Compound; Space group; System; Functional; Remark; Result; expt.
Zr5NbPt2 intermetallic; P-4m2; -; r2SCAN-L; doubtful; ΔH_mix relative to Nb3Pt (Pm-3n) and Zr3Pt (Pm-3n) -2.347 meV per atom; -
NaLuO2 (sodium lutetium oxide); R-3m; (10-10) face, 9.5 Å film; DFT-HSE06; -; surface energy γ 1.82 J m⁻²; -
Cs2PdS2 (cesium palladium sulfide); Cmc2_1; (1 0 0) face, 7.4 Å film; DFT-PBEsol; -; electron affinity χ 1.85 eV; -
GaO; Immm; -; DFT (LDA); doubtful: it includes the strain energy of another functional's geometry; formation enthalpy -1.83 eV atom⁻¹; -
TiTa3NbC5; Cm; neutral C vacancy (next to 1 Nb and 5 Ta), 30-atom cell, from the pure elements; optB88-vdW; doubtful: it includes the strain energy of another functional's geometry; energy of formation 0.71 eV; -
Fe2PdNi intermetallic; I4/mmm; (1 0 0) face, 5.4 Å film; rMS-RPBEl; -; net magnetic moment μ 1.80 μB per atom; -
Heusler NbCo2Al; Fm-3m; Ag substituting for Nb, 1 in 8; DFT-r2SCAN; -; "N(E) within ~0.4 eV of EF 0.407 states/eV per atom; spin polarisation in the vicinity of the Fermi level 30.94 %; net spin magnetization integrated over the cell 13.86 μB; largest on-site spin moment 1.116 μB"; -
SrZn2GeSi; I4mm; -; DFT-r2SCAN; -; "cell length a 4.364 Å; unit-cell parameter c 10.29 Å; calculated density 5.406 g/cm^3; mean nearest-neighbour (NN) spacing 2.658 Å; shortest interatomic distance 2.457 Å"; -
Sb5Se5S2; C2/m; -; DFT-PBEsol; -; average volume per atom 25.8 Å³ per atom; -
CsCaBr3 (cesium calcium bromide); Cmcm; (1 0 0) face, 8.6 Å film; vdW-DF3-opt1; doubtful: it includes the strain energy of another functional's geometry; surface energy γ 0.38 J m⁻²; -
Ba2Al; C2/m; -; DFT-r2SCAN; -; average volume per atom 49.5 Å³ per atom; -
Nb3Ag2 intermetallic; Fmmm; -; BEEF-vdW; -; N(E) within ~0.4 eV of EF 0.693 states/eV per atom; -
Sr8MgIn2; Immm; -; TM; doubtful: it includes the strain energy of another functional's geometry; formation enthalpy -0.13 eV atom⁻¹; -
CuMoO4; Cmcm; -; DFT-PBEsol; -; average volume per atom 12.7 Å³ per atom; CuMoO4 (P-1): volume 11.13 Å³/atom (diffraction)
Mg2AlBiO6 (magnesium aluminum bismuth oxide); R3; neutral Bi vacancy (V_Bi), 40-atom cell, from the pure elements; DFT-PBEsol; -; energy of formation 9.66 eV; -
Cu8In6Sn6Bi3Sb; Pm; -; DFT-PBEsol; -; average volume per atom 22.0 Å³ per atom; -
MgPb2S2Se; P-3m1; -; DFT (LDA); doubtful: the gap is so narrow that the bands may be inverted; CBM effective mass 0.25 m_e; -
RuWO5 (ruthenium tungsten oxide); Amm2; -; r2SCAN+rVV10; -; N(E) within ~0.4 eV of EF 0.234 states/eV per atom; -
BaPdSn intermetallic; P2_13; (0 0 1) face, 7.1 Å film; DFT-PBEsol; -; "mean nearest-neighbour (NN) spacing 2.706 Å; film thickness (nucleus to nucleus) 5.495 Å; shortest interatomic distance 2.576 Å"; -
Ni3Ge2 (nickel germanide); R-3m; (0001) face, 12.2 Å film; HISS; -; N(E) within ~0.2 eV of EF 0.379 states/eV per atom; -
Bi3InO6 (bismuth indium oxide); R-3; S atom occupying an O lattice site (S_O) (4-fold site), 1 in 24; DD-PBE0; -; "computed maximum gap around the Fermi energy 3.344 eV; computed ε(lowest unoccupied) − ε(highest occupied) 3.344 eV"; -
WC-type RuB; -; W atom occupying a Ru lattice site (W_Ru), 1 in 18; SevenNet-l3i5 (machine-learned potential); -; energy of substitution 0.94 eV; -
AuAg4; I4/m; (110) surface, 9.1 Å film; rMGGAC; -; N(E) within ~0.2 eV of EF 0.308 states/eV per atom; -
AlZnNO; Pmc2_1; Cl atom occupying an O lattice site (Cl_O), 1 in 8; MACE-MPA-0 (machine-learned potential); -; energy of substitution 3.65 eV; -
MnCrF5; C2/c; -; vdW-DF2; -; largest on-site spin moment 4.590 μB; -
Sc4TiO4Se4; C2/m; (100) surface, 13.1 Å film; DFT-PBEsol; -; N(E) within ~0.2 eV of EF 0.123 states/eV per atom; -
AuCu2Sn intermetallic; Amm2; Li atom occupying a Cu lattice site (Li_Cu) (site 2 of 3), 12.5% Li; DFT-PBEsol; -; N(E) within ~0.4 eV of EF 0.284 states/eV per atom; -
Mn3P (manganese phosphide); -; (001)-cut slab, about 9 Å thick; DFT-PBEsol; "not the ground state; doubtful"; "cell length a 3.442 Å; lattice parameter b 14.80 Å; mean nearest-neighbour (NN) spacing 2.262 Å; z_max − z_min of the atomic positions 7.222 Å"; -
HgCd4S4Se; Cm; -; HISS; -; computed direct gap Eg,dir 1.873 eV; -
Fe3Co2Ni3 intermetallic; P3m1; -; SOGGA; doubtful: it includes the strain energy of another functional's geometry; formation enthalpy 0.04 eV atom⁻¹; -
LaPd9In2; P4/mmm; neutral Pd vacancy (site 1 of 4), 24-atom cell; DFT-r2SCAN; -; N(E) within ~0.4 eV of EF 0.594 states/eV per atom; -
Y2Pt4NiGa3 intermetallic; C222; Si atom occupying a Ga lattice site (Si_Ga) (8-fold site), 1 in 9; HISS; -; N(E) within ~0.4 eV of EF 0.369 states/eV per atom; -